DFT results

When indium aluminum oxide (In6Al2O) (space group Fm-3m) (on the lattice of Sc6Al2O) is calculated with PBEsol (remark: without LO-TO splitting), the ω_max(Γ) is 297 cm^-1. When the Sc-Li-Mg compound Sc8LiMg3 (space group Cm) is calculated with r2SCAN+D3(BJ), the density of electronic states g(E) within roughly 0.4 eV on either side of the Fermi level is 1.211 states/eV per atom and the energy of mixing ΔE_mix (reference states: Sc2Mg and Sc2Li, both in space group Cmcm) is 6.066 meV per atom. We ran PBEsol on Cd3Mg4S6Se (space group R3m) and found that its lowest zone-center optical phonon frequency (negative if imaginary) is 24.87 cm^-1, its mean clamped-ion dielectric constant is 5.050, its zero-frequency electronic refractive index (directional average) is 2.247 and its birefringence (ne − no) is -0.021. When ordered BeSn0.5Ge0.5BiAs (space group C2) is calculated with PET-OMAD-S (machine-learned potential), the lowest zone-center optical phonon frequency (negative if imaginary) is 54.59 cm^-1. When MgBiSe2Br (space group C2/m) is calculated with PET-OMat-S (machine-learned potential), the E_f is -0.90 eV per atom. When the Pt-Zn compound PtZn2 (space group I4/mmm) (on the lattice of PtAu2) is calculated with r2SCAN, the density of electronic states g(E) within roughly 0.2 eV on either side of the Fermi level is 0.332 states/eV per atom, the intraband plasma frequency ωp (isotropic average) is 7.340 eV, the free-carrier plasma energy in the ab plane is 6.449 eV, the Drude plasma frequency for light polarized along c is 8.857 eV, the ρ × λ (directional average) is 10.16 10⁻¹⁶ Ω m² and the ρλ figure of merit for basal-plane transport is 12.37 10⁻¹⁶ Ω m². When sodium silver telluride (NaAgTe) (space group P63/mmc) is calculated with r2SCAN, the hole effective mass (harmonic mean over directions) is 0.161 m0. When the Ta-Ni-Cu compound TaNiCu (space group P-6m2) is calculated with MACE-MPA-0 (machine-learned potential), the Hill shear modulus is 72.73 GPa, the Young's modulus E in the Hill approximation is 193.1 GPa, the second-order elastic constant C11 is 303.5 GPa, the second-order elastic constant C12 is 143.6 GPa, the second-order elastic constant C13 is 115.9 GPa and the second-order elastic constant C33 is 325.3 GPa. We ran WC on cobalt germanide (CoGe2) (space group Cmce) (-1.5% biaxial strain in the (001) plane) and found that its calculated band gap Eg is 0.00 eV. Measurements on unstrained CoGe2 (phase not stated) find a band gap of 0 eV (metallic, no gap). We ran AM05 on cesium aluminum telluride (CsAlTe2) (space group C2/c) and found that its volume is 42.2 A^3/atom. We ran r2SCAN on NaLaAuSb (space group F-43m) (on the lattice of NaLaAuBi) and found that its mean nearest-neighbour distance is 3.302 Å and its Sb-site bond length averaged over the 8 nearest neighbours is 3.302 Å. When the Ti-Ir-Au-Cu compound TiIrAuCu (space group Pmmm) is calculated with r2SCAN+D3(BJ), the E_f is -0.35 eV per atom. When cesium lithium indium iodide (Cs2LiInI4) (space group P2/m) is calculated with r2SCAN (remark: doubtful), the hole effective mass (harmonic mean over directions) is 0.894 m0. We ran SevenNet-0 (machine-learned potential) on B2Al4P5As (space group P3m1) and found that its bulk modulus B0 is 91 GPa. When magnesium cadmium selenide (Mg2Cd5Se7) (space group R3m) is calculated with PBEsol, the volume is 27.6 A^3/atom. We ran r2SCAN on potassium lanthanum silver iodide (KLaAg2I6) (space group R3) and found that its lowest zone-center optical phonon frequency (negative if imaginary) is 22.90 cm^-1, its mean clamped-ion dielectric constant is 4.337, its zero-frequency electronic refractive index (directional average) is 2.083 and its birefringence (ne − no) is -0.003. When WNb3SSe7 (space group P3m1) is calculated with LDA, the density of electronic states g(E) within roughly 0.4 eV on either side of the Fermi level is 0.587 states/eV per atom. When HgGeS (space group P3m1) (-2.4% biaxial strain in the (0001) plane) is calculated with LDA, the density of electronic states g(E) within roughly 0.2 eV on either side of the Fermi level is 0.074 states/eV per atom, the energy relative to the unstrained structure is 2.803 meV per atom and the mean in-plane stress σ∥ (positive = tensile) is -0.887 GPa. We ran HISS on Ni3Co (space group Pm-3m) (on the lattice of Ni3Sn) (remark: doubtful: the run may have ended in a false, metastable or unconverged electronic or spin state; without LO-TO splitting) and found that its ω_max(Γ) is 248 cm^-1. When titanium vanadium germanide (TiVGe) (space group Pmm2) is calculated with r2SCAN, the volume is 15.0 A^3/atom. We ran HSE06 on ZrZnCuIn (space group F-43m) and found that its second-order elastic constant C44 is 51.66 GPa, its VRH Poisson's ratio is 0.336, its longitudinal sound speed in the polycrystalline material is 4.459 km/s, its transverse acoustic velocity vT in polycrystalline form is 2.216 km/s and its Debye temperature ΘD from the average sound velocity is 286.4 K. When lanthanum lutetium sulfide (LaLuS2) (space group R-3m) is calculated with r2SCAN, the volume is 22.3 A^3/atom. When barium niobium oxide (BaNb2O6) (space group C2/m) is calculated with HSE06, the calculated band gap Eg is 5.08 eV. Measurements on BaNb2O6 (C2221) find a band gap of 3.84 eV (powder, diffuse reflectance). When MgNb2Ir3 (space group P4/mmm) is calculated with r2SCAN+D3(BJ)-ATM, the E_f is -0.55 eV per atom.